1. delta-AuSn (P63/mmc): DFT-PBE volume 24 Å³/atom [measured: volume = 22.35 Å³/atom (diffraction)]
2. HfSSe (R3m), freestanding sheet, 1-layer-thick film: PBE0@PBE (remark: doubtful) ionization potential 7.3 eV
3. PdNiSi2 (Pmn21), neutral Va_Ni defect, 32-site supercell, all Δμ = 0 relative to the elemental phases: MACE-MPA-0 (machine-learned potential) formation energy 1.9 eV
4. LiF, neutral Va_F defect, simulation box of 54 atoms: DFT-PBEsol net spin moment of the cell 1 μB, largest spin moment on one atom 0.017 μB
5. FePtSi2 (P21), (001) surface, thickness t = 9.4 Å: rev-vdW-DF2 (remark: doubtful: it includes the strain energy of another functional's geometry) surface energy 1.8 J/m2
6. CsCl-type IrGa (Pm-3m), neutral Ga-on-Ir antisite, 32-atom cell: DFT-PBEsol mean outward shift of the defect site's first shell of neighbours 0.036 Å, largest shift of a host atom 0.036 Å
7. CdZnO2 (R3m), P substituting for O (next to 1 Cd and 3 Zn), 7.14% P: PBE+D3(BJ) (remark: doubtful) net spin moment of the cell 1.063 μB
8. Ta2O5 (P2/m), N_O defect (site 1 of 3), 1 of 20 replaced: DFT-PBE lattice constant a 3.872 Å, lattice constant b 3.894 Å, lattice constant c 6.929 Å, mean distance from the doped site to its 2 nearest neighbours 2.000 Å, change in volume per atom 0.066 %
9. Al3NAs2 (I-4m2): DFT (LDA) (remark: doubtful: it includes the strain energy of another functional's geometry) formation energy -0.6 eV/atom
10. ZrTaTe4 (P-3m1), Sb_Ta defect, 1 of 4 replaced: DFT-r2SCAN density of states within about 0.4 eV of the Fermi level 0.333 states/eV per atom
11. ordered AlIn0.5Ga0.5NAs (Cmm2): DFT-PBE mean distance from Al to its 2 nearest neighbours 1.922 Å
12. ordered W0.5Mo0.5SeTe (P3m1), neutral Mo_W defect, biaxially strained by +2.25% in the (0001) plane, cell of 24 atoms: HSE06@PBE calculated widest gap near the Fermi level 1.082 eV, calculated gap between filled and empty levels 1.082 eV
13. Sc2Y2AlN5 (R3m), neutral Va_Y defect (site 2 of 2), simulation box of 30 atoms: B3LYP (remark: doubtful) net spin moment of the cell 1 μB
14. 2H graphite (C), freestanding sheet, 3L: rev-vdW-DF2 mean distance to the nearest neighbour 1.424 Å, height between the outermost atoms 6.647 Å, mean spacing of the layers 3.323 Å
15. GeSi2N4 (Pm), neutral Ge vacancy (site 1 of 2), 42-atom cell, from the pure elements: MACE-MPA-0+D3(BJ) (machine-learned potential) formation energy 9.2 eV
16. B2 CoTi (Pm-3m), (110) surface, thickness t = 6.3 Å: DFT-r2SCAN (remark: doubtful) calculated band gap 0.0 eV [measured: bulk CoTi (Pm-3m): band gap = 0 eV (a metal, no gap)]
17. CdIn (Cmmm), (010) surface, thickness t = 18.9 Å: revPBE (remark: doubtful: it includes the strain energy of another functional's geometry) surface energy 0.3 J/m2
18. InGa2Sb3 (Cm), (010) surface, thickness t = 20.2 Å: DFT-r2SCAN mean distance to the nearest neighbour 2.678 Å, distance between the film's outermost nuclei 18.49 Å, shortest distance between two atoms 2.632 Å
19. ordered Hf0.5Zr0.5O2 (I41/a), (110) surface, thickness t = 5.4 Å: DFT-PBE (remark: doubtful: it includes the strain energy of another functional's geometry) surface energy 1.6 J/m2
20. VGe2Sb (R3m): PET-MAD-S 1.6 (machine-learned potential) lowest optical phonon at the zone centre (negative if imaginary) 79.43 cm⁻¹
21. MoTaSTe3 (P3m1), Bi_Te defect (site 3 of 3), 8.33% Bi doping: PBE+D3(BJ) (remark: doubtful) density of states within about 0.4 eV of the Fermi level 0.559 states/eV per atom
22. BP, (10-10) slab, ~8 Å thick, outermost B replaced by Al: DFT-PBEsol density of states within about 0.2 eV of the Fermi level 0.275 states/eV per atom
23. Ti3O5 (Cmcm), (001) surface, 4.9 Å film: DFT (LDA) electron affinity 4.3 eV
24. LaBa2TaO6 (C2/m), (010) surface, thickness t = 6.1 Å: DFT-PBEsol ionization potential 4.6 eV